Compound	Symmetry	System	Method	Volume [Å^3/atom]	measured
alpha-aluminium	-	at 12 GPa	MEAM (force field)	14.7	Al (Fm-3m) at ambient pressure: volume 16.41 Å³/atom (diffraction)
D022 niobium trialuminide	-	-	GGA-PBEsol	15.7	-
L12 AgAu3	Pm-3m, #221	-	GGA-PBEsol	16.9	-
NbTiMo2	Fm-3m, #225	-	GGA-PBEsol	15.8	-
InB3N4	P-43m	-0.75% biaxial strain in the (001) plane	GGA-PBE	8.1	-
Ti2ZrC3	I4/mmm	-	r²SCAN	11.2	-
beta-elemental tin	I4_1/amd, #141	-	GFN1-xTB (tight binding)	22.3	volume 27.06 Å³/atom (298 K, diffraction)
CrB-type vanadium monoboride	-	-	GGA-PBEsol	8.9	volume 9.43 Å³/atom (diffraction)
GaAl2AsN4	I-42m	-	GGA-PBEsol	11.8	-
Mg2FeH6 (dimagnesium iron hexahydride)	Fm-3m, #225	-	SevenNet-0 (machine-learned potential)	7.3	volume 7.38 Å³/atom (diffraction)
β-trilithium nitride	-	+1.5% uniaxial strain along [1-100]	PBE+D4	8.5	unstrained Li3N (P6/mmm): volume 11.36 Å³/atom (diffraction)
HfWAlC	P-6m2, #187	-	r²SCAN	14.6	-